Computed values

Compound, Symmetry, System, Method, Remark, Result, experiment
PtNiAg₂Al₆, "Cm, No. 8", -, DFT (PBE), -, D(E) averaged from about 0.4 eV below to about 0.4 eV above E_F 0.202 states/eV per atom, -
ferroelectric LiTaO3, R3c, -, DFT (PBEsol), -, "relative permittivity ε_r (electronic contribution, averaged over directions) 5.189; directionally averaged long-wavelength refractive index 2.278; birefringence Δn (n_e − n_o) 0.033", "electronic permittivity 4.75 (single crystal, at 500 nm, along c, square of index near 500 nm, not long-wavelength limit), refractive index 2.18 (at 633 nm, zero field), size of the birefringence 0.006 (single crystal, at 589 nm)"
TiSnSe₄, "P2/m, No. 10", -, PBE+D3(BJ), -, average interlayer distance d 5.823 Å, -
SiC₂, "P3̄m1, No. 164", -, DFT (PBE), doubtful: the gap is so narrow that the bands may be crossed or inverted, theoretical minimum direct band gap 2.108 eV, -
MnFe2Co, P4mm, "(110) surface, 7.9 Å film", DFT (PBEsol), -, electron work function 4.88 eV, -
Ga₂NP(112̄0) surface, "P3m1, No. 156", film 3.6 angstroms in thickness, DFT-LDA, -, electron affinity 3.37 eV, -
Mg₂MoN₂Cl, "P6̄m2, No. 187", -, DFT (PBEsol), -, a 3.066 Å; lattice constant c 9.625 Å, -
ScInN₂, "P3̄m1, No. 164", "neutral missing Sc atom (site 1 of 2), 36-atom supercell", HSE06 hybrid DFT, -, theoretical largest gap near E_F 1.766 eV; theoretical energy separation between the highest filled and lowest empty states 0.000 eV; largest atomic spin magnetic moment 0.267 Bohr magnetons, -
MnP-type PdSi, Pnma, -, revPBE, -, D(E) averaged from about 0.2 eV below to about 0.2 eV above E_F 0.238 states/eV per atom, -
InGaN₂, "I4̄2d, No. 122", -, r2SCAN meta-GGA, -, theoretical largest gap near E_F 0.769 eV; theoretical energy separation between the highest filled and lowest empty states 0.769 eV, "In0.5Ga0.5N (alloy, wurtzite, P63mc): band gap 1.75 eV (film, 295 K, optical absorption)"
MgZnO₂(112̄0) surface, "R3̄m, No. 166", film 6.0 angstroms in thickness, rigid-ion Morse (force field), -, specific surface energy 1.96 J/m2, -
AlB2-type NbB2, P6/mmm, "(11-20) surface, 10.8 Å film", DFT-LDA, doubtful: it includes the strain energy of another functional's geometry, specific surface energy 3.18 J/m2, -
Al4P3As, Amm2, "Sn substituting for P (site 2 of 2), 1 in 18", rVV10, -, total magnetic moment per cell 0.906 Bohr magnetons; largest atomic spin magnetic moment 0.180 Bohr magnetons, -
rocksalt NbC(001) surface, -, film 4.5 angstroms in thickness, DFT (PBE), -, average nearest-neighbour interatomic distance 2.133 Å; vertical distance between the film's topmost and bottommost nuclei 2.240 Å; minimum atomic pair distance r_min 2.133 Å, -
Cu2O, Pn-3m, "neutral F interstitial, 24-atom cell", PBE+D3(BJ), -, theoretical largest gap near E_F 0.249 eV; theoretical energy separation between the highest filled and lowest empty states 0.000 eV, undoped Cu2O (Pn-3m): band gap 2.1 eV (direct)
PbSnSeTe, "R3m, No. 160", "Sb dopant on a Te site, 1/7 substitution", DFT (PBEsol), -, a 4.370 Å; ⟨d⟩ from the doped site to its 6 NNs 3.070 Å, -
ScNbO₄, "P2₁, No. 4", "neutral missing O atom (next to 1 Nb), 24-atom supercell", DFT (PBE), -, maximum atomic displacement in the host lattice 0.985 Å, -
NiAs-type FeTe(101̄0) surface, -, film 14.3 angstroms in thickness, DFT (PBE), -, D(E) averaged from about 0.2 eV below to about 0.2 eV above E_F 1.073 states/eV per atom; DOS spin polarization near E_F -34.71 %; largest atomic spin magnetic moment 2.385 Bohr magnetons, -
In₃GaSe₄, "P3m1, No. 156", -, PBE+D3(BJ), -, a 3.956 Å; lattice constant c 16.54 Å, -
Au3Mg2, P-3m1, "(0001) surface, 5.6 Å film", PBE+D3(BJ), doubtful: it includes the strain energy of another functional's geometry, specific surface energy 1.00 J/m2, -
PdNiSi₂(100) surface, "Pmn2₁, No. 31", film 6.8 angstroms in thickness, MACE-MPA-0 (machine-learned potential), -, specific surface energy 1.53 J/m2, -
BiTeI, P3m1, "sheet, 3 layers", PBE+D3(BJ), doubtful, ionization potential 5.86 eV, -
NbMo₃Se₈, "Pmm2, No. 25", "neutral missing Se atom (site 3 of 4), 24-atom supercell", vdW-DF2, -, D(E) averaged from about 0.4 eV below to about 0.4 eV above E_F 0.417 states/eV per atom, -
In₃AlGaP₅(010) surface, "Cm, No. 8", film 6.0 angstroms in thickness, HSE06@PBE, -, theoretical minimum direct band gap 1.373 eV, -
SnGeTe₂, "P4/mmm, No. 123", "neutral missing Ge atom, 32-atom supercell", DFT (PBEsol), -, average outward displacement of the defect's nearest neighbors 0.079 Å; maximum atomic displacement in the host lattice 0.080 Å, -
Ti8CN3, Cmmm, "O substituting for N (site 2 of 2), 1 in 6", r2SCAN meta-GGA, -, D(E) averaged from about 0.4 eV below to about 0.4 eV above E_F 0.470 states/eV per atom, -
Al₃PAs₂(100) surface, "I4̄m2, No. 119", film 10.0 angstroms in thickness, revPBE, -, ionization potential 5.32 eV, -
AlBiO₃(112̄0) surface, "R3̄, No. 148", film 5.0 angstroms in thickness, DFT (PBEsol), -, theoretical minimum direct band gap 2.787 eV, -
HfZrSi2O8, I-4m2, "Ga substituting for Si (site 1 of 2), 1 in 6", DFT (PBE), "doubtful: the moment doesn't fit the electron count, so bands are partly filled on this k-mesh", theoretical largest gap near E_F 4.508 eV; theoretical energy separation between the highest filled and lowest empty states 0.000 eV, -
zincblende AlSb(110) surface, -, film 13.2 angstroms in thickness, PBE+D3(BJ), doubtful: it includes the strain energy of another functional's geometry, specific surface energy 0.74 J/m2, -
SiO₂(100) surface, "Pna2₁, No. 33", film 12.7 angstroms in thickness, HSE06 hybrid DFT, -, ionization potential 8.02 eV, SiO2 (amorphous): ionisation energy 9.4 eV
CdHgTe2, P3m1, -, DFT (PBEsol), -, theoretical VBM–CBM gap 0.00 eV, -